DFT results

| crystal | space group | system | theory | remark | result | expt. |
|---|---|---|---|---|---|---|
| alpha-cristobalite SiO2 | - | (001) surface, 7.1 Å thick | DFT-PBE | - | average nearest-neighbour interatomic distance 1.589 Å; film thickness (nucleus to nucleus) 6.310 Å; smallest interatomic separation 1.527 Å | - |
| Bi2Sb2SeSTe4 | - | neutral Te vacancy (site 4 of 4) in a sheet, 20-atom cell | r²SCAN+D3(BJ) | doubtful | electron affinity (EA) 5.06 eV | - |
| Sb2Se3 | Pnma | - | r²SCAN+D3(BJ)-ATM | - | calculated bandgap 0.99 eV | band gap = 1.2 eV (orthorhombic) |
| monoclinic ordered CdSe0.8Te0.2 | Cm, #8 | - | LAK | - | calculated maximum bandgap in the neighbourhood of the Fermi energy 0.619 eV; calculated HOMO-LUMO gap 0.619 eV | CdSe0.8Te0.2 (alloy, P63mc): band gap = 1.56 eV (film, optical absorption) |
| tetragonal TiPt8 | I4/mmm, #139 | - | rev-vdW-DF2 | - | DOS within ~0.2 eV of E_F 0.955 states/eV per atom | - |
| trigonal ordered Mg0.75Zn0.25O | P3m1, #156 | (11-20) surface, 6.4 Å thick | revPBE | - | electron affinity (EA) 2.31 eV | - |
| trigonal Sc3In5BAl3N12 | P31m, #157 | - | PET-OMat-S (machine-learned potential) | - | elastic constant C44 47.03 GPa; highest Γ-point phonon frequency of the simulation cell 745.9 cm^-1; Poisson's ratio from the Hill-averaged bulk and shear moduli 0.317; v_L (polycrystal) 6.696 km/s; polycrystalline shear wave velocity 3.465 km/s; θ_D from the mean sound velocity 488.3 K | - |
| Ta6CN5 | Amm2 | - | MACE-MPA-0 (machine-learned potential) | - | Voigt–Reuss–Hill shear modulus 93.47 GPa; E_Hill 253.9 GPa | - |